monoclinic AgNiMo₂O₈ (C2/c, #15) was studied in PBE+U, where its volume equals 11.8 Å³/atom. Within optB88-vdW, AuCu3-type YSn₃ (remark: doubtful) is found to have a density of states within about 0.2 eV of the Fermi level of 0.523 states/eV per atom. trigonal PbSi₅C₆ (P3m1, #156) was studied in PBE0@PBE, where its calculated smallest direct gap equals 2.667 eV. Within GGA-PBE, Heusler LuCu₂In is found to have a volume of 17.8 Å³/atom. In the lab, LuCu2In (Fm-3m) shows a volume of 17.24 Å³/atom (diffraction). Within r2SCAN+D3(BJ), monoclinic Mo₄Se₃S₅ (Cm, #8) is found to have a lattice constant a of 25.83 Å, a lattice constant b of 3.218 Å, a lattice constant c of 5.565 Å, a density of 5.730 g/cm³, a mean distance to the nearest neighbour of 2.429 Å and a β of the conventional cell of 101.9 °. monoclinic Ge₂Sb₂SeSTe₃ (Cm, #8) (at 4 GPa) was studied in r²SCAN, where its volume equals 26.8 Å³/atom. Within r2SCAN+D3(BJ), Td-tantalum iridium telluride is found to have a lattice constant a of 3.781 Å, a lattice constant b of 12.55 Å, a lattice constant c of 13.45 Å, a density of 9.194 g/cm³, a mean distance to the nearest neighbour of 2.692 Å and a shortest distance from Te to its first shell of neighbours of 2.646 Å. As measured, TaIrTe4 (Pmn21) has a = 3.8 Å (orthorhombic, X-ray diffraction, on the paper's own axes). Within r²SCAN, Si2CO6 (C222) is found to have a density of 2.626 g/cm³, a mean distance to the nearest neighbour of 1.477 Å, a lattice constant a of 4.884 Å, a lattice constant b of 8.105 Å, a lattice constant c of 5.244 Å and a mean distance from the C site to its 4 nearest neighbours of 1.375 Å.